Computed values

K2PdS2 (space group Immm), Sb substituting for Pd, 1 in 7 / HSE06 hybrid DFT / calculated max. energy gap near EF: 1.224 eV / calculated HOMO-LUMO gap: 1.224 eV / total magnetic moment per cell: 1 μB / maximum local spin moment: 0.245 μB
double perovskite WMnCa2O6 / PBE0-1/3 (remark: not the ground state) / calculated max. energy gap near EF: 4.338 eV / calculated HOMO-LUMO gap: 4.338 eV / maximum local spin moment: 4.435 μB [experimental value: ordered moment = 4.91 μB (for Mn, 1.9 K, neutron powder diffraction)]
Hf2ZrSiC4 (space group P3m1) / DD-RSH-CAM / calculated max. energy gap near EF: 1.765 eV / calculated HOMO-LUMO gap: 1.765 eV
Sr2AlNbO6 (space group Fm-3m), Cd substituting for Nb, 1 in 4 / r2SCAN+D3(BJ) / calculated max. energy gap near EF: 2.974 eV / calculated HOMO-LUMO gap: 0.000 eV
SnSi2N4 (space group Cc), neutral Sn vacancy, 28-atom cell / HSE12s (remark: doubtful) / calculated max. energy gap near EF: 2.009 eV
Ga3P2As (space group P3m1), Sn-for-Ga substitution (site 2 of 6), substitution level 1/24 / PBEsol+D3(BJ) (remark: doubtful) / calculated max. energy gap near EF: 0.443 eV
InKCs2Cl6 (space group Fm-3m), Pb-for-In substitution, substitution level 1/4 / HSE06 hybrid DFT / calculated max. energy gap near EF: 2.538 eV / calculated HOMO-LUMO gap: 0.714 eV / total magnetic moment per cell: 1 μB / maximum local spin moment: 0.278 μB
Sb2AsS2 (space group C2/m), Mn-for-Sb substitution (3-fold site), substitution level 1/12 / r2SCAN+D3(BJ) / calculated max. energy gap near EF: 0.251 eV / calculated HOMO-LUMO gap: 0.251 eV
CaOBr, Te-for-Br substitution in a sheet, substitution level 1/8 / HSE06 hybrid DFT (remark: doubtful: two programs disagree under PBEsol) / calculated max. energy gap near EF: 1.464 eV
TiHf2S5Se, 2D sheet / TASK / calculated max. energy gap near EF: 1.107 eV / calculated HOMO-LUMO gap: 1.107 eV
ordered Sn0.5Si2.5N4 (space group Pm), neutral N vacancy (site 4 of 8), 28-atom simulation cell / DD-r2SCANH / calculated max. energy gap near EF: 1.588 eV / calculated HOMO-LUMO gap: 1.478 eV / total magnetic moment per cell: 0.996 μB / maximum local spin moment: 0.217 μB
ordered Ga0.75Al0.25As (space group P-4m2) / HSE06 hybrid DFT / calculated max. energy gap near EF: 1.667 eV / calculated HOMO-LUMO gap: 1.667 eV [experimental value: Ga0.75Al0.25As (alloy, F-43m): band gap = 1.81 eV (film, 300 K, direct, reflectivity)]
Al3Ga5As6Sb2 (space group Pm), neutral Ga vacancy (site 2 of 5), 32-atom simulation cell / HSE06 hybrid DFT / calculated max. energy gap near EF: 0.940 eV / calculated HOMO-LUMO gap: 0.000 eV
AlGa4InAs6 (space group Pm) / HSE06 hybrid DFT / calculated max. energy gap near EF: 1.176 eV / calculated HOMO-LUMO gap: 1.176 eV
MgKRbH4 (space group I4mm), neutral K-on-Rb antisite defect, 63-atom simulation cell / DD-PBE0 / calculated max. energy gap near EF: 5.718 eV / calculated HOMO-LUMO gap: 5.718 eV
BaGaGeH (space group P3m1), neutral Ge interstitial, 36-atom cell / r2SCAN+rVV10+SOC / calculated max. energy gap near EF: 0.338 eV / calculated HOMO-LUMO gap: 0.000 eV
Sr5Cu2O8 (space group I4/mmm), neutral Sr vacancy (site 2 of 2), 45-atom cell / vdW-DF-cx (remark: doubtful: the moment doesn't fit the electron count, so bands are partly filled on this k-mesh) / calculated max. energy gap near EF: 0.384 eV / calculated HOMO-LUMO gap: 0.000 eV
VY2O5 (space group C2/c), Nb-for-vanadium substitution, substitution level 1/4 / revM11 (remark: doubtful) / calculated max. energy gap near EF: 8.724 eV
Chevrel-phase Mo3Se4, I-for-Se substitution (3-fold site), substitution level 1/16 / DFT-LDA / calculated max. energy gap near EF: 1.144 eV / calculated HOMO-LUMO gap: 0.000 eV [experimental value: undoped Mo3Se4 (Chevrel phase, R-3): band gap = 0 eV (a metal, no gap)]
AgNCO (space group P21/m), As-for-O substitution, substitution level 1/8 / GW (G₀W₀@r2SCAN) / calculated max. energy gap near EF: 0.985 eV / calculated HOMO-LUMO gap: 0.948 eV
ZnNaSO4F (space group C2/c), neutral O vacancy (site 2 of 2), 32-atom simulation cell / HSE06 hybrid DFT / calculated max. energy gap near EF: 5.587 eV / calculated HOMO-LUMO gap: 5.587 eV
Al2Ag2S3Te (space group C2), Se-for-S substitution (site 2 of 2), Se doping level: 8.33% / DD-r2SCANH / calculated max. energy gap near EF: 3.049 eV / calculated HOMO-LUMO gap: 3.049 eV
TiFr4Se4 (space group I-42m) / HSE06 hybrid DFT / calculated max. energy gap near EF: 3.074 eV / calculated HOMO-LUMO gap: 3.074 eV
MnCl4 (manganese(IV) chloride) (space group P2/c), neutral Cl vacancy (1-fold site), 30-atom simulation cell / DD-r2SCANH / calculated max. energy gap near EF: 1.971 eV / calculated HOMO-LUMO gap: 1.971 eV / total magnetic moment per cell: 19 μB / maximum local spin moment: 3.746 μB
α-stannous sulfide (space group Pnma) / HSE06 hybrid DFT / calculated max. energy gap near EF: 1.350 eV / calculated HOMO-LUMO gap: 1.350 eV [experimental value: band gap = 1.08 eV (300 K, optical absorption)]
ZrTi2SnS8 (space group P2/m), neutral Sn-on-Ti antisite (site 2 of 2), 24-atom cell / HSE06+D3(BJ) / calculated max. energy gap near EF: 0.489 eV / calculated HOMO-LUMO gap: 0.489 eV
Hf3TiS2Se6 (space group C2/m), neutral S vacancy, 36-atom cell / r2SCAN+D3(BJ) / calculated max. energy gap near EF: 0.769 eV / calculated HOMO-LUMO gap: 0.000 eV
HfVO4 (space group P2/c) / HSE06 hybrid DFT (remark: doubtful) / calculated max. energy gap near EF: 2.494 eV
Zn2Sr2Sb2O (space group P63/mmc), neutral O vacancy, 42-atom simulation cell / HSE06 hybrid DFT / calculated max. energy gap near EF: 1.172 eV / calculated HOMO-LUMO gap: 1.172 eV
Sn3In2S7 (space group P21/m), neutral S vacancy (site 6 of 7), 48-atom simulation cell / optB88-vdW / calculated max. energy gap near EF: 0.227 eV / calculated HOMO-LUMO gap: 0.000 eV
stannite-type copper zinc tin sulphide, Cr-for-Zn substitution, substitution level 1/5 / HSE06 hybrid DFT / calculated max. energy gap near EF: 1.044 eV / calculated HOMO-LUMO gap: 1.044 eV / total magnetic moment per cell: 4 μB / maximum local spin moment: 3.471 μB
In6P3As2Sb (space group P1), neutral In vacancy (site 6 of 6), 36-atom cell / HSE06 hybrid DFT / calculated max. energy gap near EF: 0.329 eV / calculated HOMO-LUMO gap: 0.000 eV